Simulation summary

r²SCAN+D3(BJ) predicts that orthorhombic CrI2 has a net magnetic moment μ of 1.3 μ_B/atom.
r2SCAN predicts that FePdS2 in P-6m2 has a net magnetic moment μ of 0.6 μ_B/atom.
PBEsol+SOC predicts that CoPt6Sn in P4/mmm (+2% biaxial strain in the (001) plane) has a net magnetic moment μ of 0.4 μ_B/atom.
PBEsol predicts that NpRu2Si2 in I4/mmm has a net magnetic moment μ of 0.7 μ_B/atom.
AM05 gives MnCo2Bi3S6 in C2/m a net magnetic moment μ of 0.2 μ_B/atom.
r2SCAN gives FeCoSi in P3m1 (+1% biaxial strain in the (11-20) plane) a net magnetic moment μ of 1.0 μ_B/atom.
HSE06 gives MnWP2 in P63/mmc a net magnetic moment μ of 1.2 μ_B/atom.
PBEsol predicts that Cu2Nb2O7 in C2/m has a net magnetic moment μ of 0.2 μ_B/atom.
PBEsol gives CuSbF6 in Fm-3m a net magnetic moment μ of 0.0 μ_B/atom.
r2SCAN gives Nb4W2CoCu in R-3m a net magnetic moment μ of 0.2 μ_B/atom.
LDA gives CoNiAgCu in Pmm2 a net magnetic moment μ of 0.5 μ_B/atom.
optB88-vdW gives FePt6Pd in Pmm2 a net magnetic moment μ of 0.6 μ_B/atom.
vdW-DF-cx predicts that FeNiCl6 in P-31m has a net magnetic moment μ of 0.7 μ_B/atom.
PBEsol predicts that Heusler TiCo2Al in Fm-3m (+3% uniaxial strain along [001]) has a net magnetic moment μ of 0.2 μ_B/atom. Experimentally, unstrained TiCo2Al (Fm-3m) has a saturation moment per atom of 0.1875 μB (5 K, SQUID magnetometry).
rVV10 gives MoBr4 in C2/m (+0.8% uniaxial strain along [001]) a net magnetic moment μ of 0.2 μ_B/atom.
LAK predicts that Ca2FeIr4Ge3 in P-4m2 has a net magnetic moment μ of 0.4 μ_B/atom.
LDA predicts that NpCo2 in Fd-3m has a net magnetic moment μ of 0.6 μ_B/atom.
HSE06 predicts that CsRb2RhO4 in I-4m2 (-3% uniaxial strain along [001]) has a net magnetic moment μ of 0.2 μ_B/atom.
GAM predicts that FeCuGe in Cmcm has a net magnetic moment μ of 0.0 μ_B/atom.
AM05 predicts that MnB4 in Pnnm (+1% biaxial strain in the (100) plane) has a net magnetic moment μ of 0.1 μ_B/atom.
LDA gives Pt4NiCu5 in C2/m a net magnetic moment μ of 0.0 μ_B/atom.
BEEF-vdW gives Y2CoAuO6 in R-3 a net magnetic moment μ of 0.2 μ_B/atom.
PBE+U predicts that FeNbO4 in P-1 has a net magnetic moment μ of 0.0 μ_B/atom.
PBEsol+SOC gives RhCo7 in Fm-3m a net magnetic moment μ of 1.5 μ_B/atom.